Crystal & Space group & Case & Functional & Remark & Highest phonon wavenumber at q = 0 (without LO–TO splitting) [cm^-1] & lab value \\
\hline
TiCo4Ge3 & I4/mmm & - & DFT (r2SCAN) & doubtful; without LO-TO splitting & 310 & - \\
Ta$_4$NiCo & I422 & uniaxial strain ε = +0.5% along [001] & EAM (force field) & without LO-TO splitting & 299 & - \\
ordered AlAs$_{0.5}$Sb$_{0.5}$ & P3m1 & - & DFT (PBEsol) & without LO-TO splitting & 354 & - \\
Ru$_2$ZnAl$_3$ & Cmmm & - & hybrid DFT (HSE06) & without LO-TO splitting & 367 & - \\
alpha-Sn & - & +1% biaxial strain in (110), no Poisson relaxation & GFN1-xTB (tight binding) & without LO-TO splitting & 210 & Sn (diamond cubic (alpha-Sn), Fd-3m): highest zone-centre phonon 198 cm⁻¹ (film, 300 K, Raman spectroscopy) \\
Ti$_3$Ta$_2$NbMn$_3$Ru$_3$ & Cmm2 & - & PET-OMat-S (machine-learned potential) & without LO-TO splitting & 323 & - \\
purple plague (AuAl2) & Fm-3m & -1.2% biaxial strain in the (001) plane & hybrid DFT (HSE06) & without LO-TO splitting & 271 & - \\
Sn$_2$Pb$_3$Si$_3$ & Cmm2 & +1% biaxial strain in (001), no Poisson relaxation & DFT (r2SCAN) & without LO-TO splitting & 355 & - \\